Calculated properties

According to r²SCAN, BaSr7Au4 (P3m1) has a formation energy per atom of -0.55 eV atom⁻¹. According to PBEsol, MgNi3S4 (P-43m) (+3% shear strain between [001] and [110]) (remark: without LO-TO splitting) has a highest-frequency Γ mode without LO–TO splitting of 462 cm⁻¹. According to PBEsol, MgBa2B2O6 (R-3m, no. 166) has a V/N of 12.2 A^3/atom. When it is measured, the volume is 12.38 Å³/atom (diffraction). At the HISS level, Be2Hf (P6/mmm, no. 191) shows a density of electronic states g(E) within roughly 0.2 eV on either side of the Fermi level of 0.373 states/eV per atom and a Fermi-surface average of vF of 7.173 10⁵ m/s. According to r2SCAN+rVV10, PtZrHfTe4S2 (Cm, no. 8) has an average distance between S and its 3 nearest neighbours of 2.468 Å and an average distance between Te and its 3 nearest neighbours of 2.868 Å. At the r²SCAN level, GaAl3N4 (R-3m) (-1% biaxial strain in the (0001) plane) shows a V/N of 8.4 A^3/atom. At the r2SCAN+D4 level, GaAlZn2Ag2Te6 (P1, no. 1) shows a V/N of 29.6 A^3/atom. According to HSE12s, Ti4SiSn (C2/m, no. 12) has a V/N of 16.6 A^3/atom.